Simulation summary

compound & symmetry & system & method & remark & result & measured \\
\hline
Zn5Mg2O7 & Imm2, No. 44 & Al substituting for Zn (Al_Zn) (site 1 of 3), 1 in 10 & r2SCAN+D3(BJ) & - & calculated largest eigenvalue gap in the neighborhood of the Fermi level 1.545 eV; calculated ε(lowest unoccupied) − ε(highest occupied) 0.000 eV & - \\
ZnCd3STe3 & Amm2, No. 38 & neutral Zn-on-Cd antisite (Zn_Cd) (next to 1 S and 3 Te), 32-atom cell & HSE06 & - & calculated largest eigenvalue gap in the neighborhood of the Fermi level 0.844 eV; calculated ε(lowest unoccupied) − ε(highest occupied) 0.844 eV & - \\
VTi3O8 & P2/m, No. 10 & Cl substituting for O (Cl_O) (site 4 of 4), 1 in 32 & HSE06 & - & calculated largest eigenvalue gap in the neighborhood of the Fermi level 1.948 eV; calculated ε(lowest unoccupied) − ε(highest occupied) 1.948 eV; net spin magnetization integrated over the cell 5 μ_B; highest spin moment of any atom 1.631 μ_B & - \\
dichlorodioxomolybdenum(VI) (MoO2Cl2) & Cc, No. 9 & neutral Cl vacancy (V_Cl) (site 2 of 2), 30-atom cell & rVV10 & - & calculated largest eigenvalue gap in the neighborhood of the Fermi level 1.413 eV; calculated ε(lowest unoccupied) − ε(highest occupied) 0.393 eV & - \\
GaIn4As5 & I-4, No. 82 & - & HSE06 & - & calculated largest eigenvalue gap in the neighborhood of the Fermi level 0.593 eV; calculated ε(lowest unoccupied) − ε(highest occupied) 0.593 eV & In0.8Ga0.2As (alloy, zinc blende, F-43m): band gap 0.56 eV (film, 77 K, photoluminescence) \\
Al2 Ru1 & I4/mmm & Bi at the Al position, 1 of 18 replaced & revPBE0 & doubtful: a hybrid seldom loses a moment, so this one has probably kept a false state from its start & calculated largest eigenvalue gap in the neighborhood of the Fermi level 0.588 eV; calculated ε(lowest unoccupied) − ε(highest occupied) 0.000 eV; net spin magnetization integrated over the cell 0.000 μ_B; highest spin moment of any atom 0.000 μ_B & undoped Al2 Ru1 (Fddd): band gap 0.3 eV (polycrystal, 95% dense, Arrhenius fit of resistivity above 500 K) \\
Pb2Sn8Se5Te5 & P1 & - & r2SCAN & - & calculated largest eigenvalue gap in the neighborhood of the Fermi level 0.203 eV; calculated ε(lowest unoccupied) − ε(highest occupied) 0.203 eV & - \\
Ag2BeSiTe4 & I-4, No. 82 & Sn substituting for Si (Sn_Si), 1 in 4 & WC & - & calculated largest eigenvalue gap in the neighborhood of the Fermi level 0.660 eV; calculated ε(lowest unoccupied) − ε(highest occupied) 0.660 eV & - \\